monoclinic Hg2Ge2Sb3P (C2, No. 5)
functional: rSCAN
density of states within about 0.2 eV of the Fermi level: 0.023 states/eV per atom

orthorhombic FeCoSe3 (Cmc21, No. 36)
functional: r²SCAN
remark: doubtful
density of states within about 0.2 eV of the Fermi level: 0.372 states/eV per atom

cubic Ba2IrPtSe6 (Fm-3m, No. 225)
functional: r²SCAN
remark: doubtful
density of states within about 0.2 eV of the Fermi level: 1.119 states/eV per atom

monoclinic VHg (P21/m, No. 11)
functional: PBEsol
density of states within about 0.2 eV of the Fermi level: 1.069 states/eV per atom
mean Fermi velocity: 2.648 10⁵ m/s

hexagonal Ti4CdC2As (P-6m2, No. 187)
functional: r²SCAN
density of states within about 0.2 eV of the Fermi level: 0.633 states/eV per atom

orthorhombic ZrNiAs (Cmcm, No. 63), biaxially strained by +1.6% in the (001) plane
functional: rev-vdW-DF2
density of states within about 0.2 eV of the Fermi level: 0.900 states/eV per atom
energy relative to the unstrained cell: 4.551 meV/atom
mean in-plane stress, positive in tension: 2.274 GPa

DyPd2Pb (Fm-3m)
functional: PBEsol
density of states within about 0.2 eV of the Fermi level: 2.401 states/eV per atom
mean Fermi velocity: 1.288 10⁵ m/s
spin polarisation near the Fermi level: -79.43 %
largest spin moment on one atom: 4.727 μB

trigonal Sn3S2Te4 (P3m1, No. 156)
functional: vdW-DF-C09
density of states within about 0.2 eV of the Fermi level: 0.411 states/eV per atom

tetragonal Sc4CAs2 (I4/mmm, No. 139), with the lattice vectors of Sc4CSb2
functional: r²SCAN
density of states within about 0.2 eV of the Fermi level: 0.916 states/eV per atom
shear modulus (Hill average): 43.92 GPa
Young's modulus (Hill average): 100.7 GPa
elastic constant C11: 143.9 GPa
elastic constant C12: 3.20 GPa
elastic constant C13: 13.04 GPa

trigonal AgNi3Au3In3 (P3m1, No. 156)
functional: TASK
density of states within about 0.2 eV of the Fermi level: 0.422 states/eV per atom

Hf3InP (Cmcm), +2.4% uniaxial strain along [010]
functional: HSE06
density of states within about 0.2 eV of the Fermi level: 0.538 states/eV per atom

L10 NiPt, applied [001]–[100] shear of +3%
functional: r²SCAN
density of states within about 0.2 eV of the Fermi level: 1.000 states/eV per atom
mean Fermi velocity: 4.095 10⁵ m/s
spin polarisation near the Fermi level: -62.13 %
largest spin moment on one atom: 0.948 μB
energy relative to the unstrained cell: 5.045 meV/atom
shear stress: 4.110 GPa
experiment: unstrained Ni0.5Pt0.5 (alloy, Fm-3m): ordered moment 0.28 μB (for Ni, magnetic diffuse neutron scattering)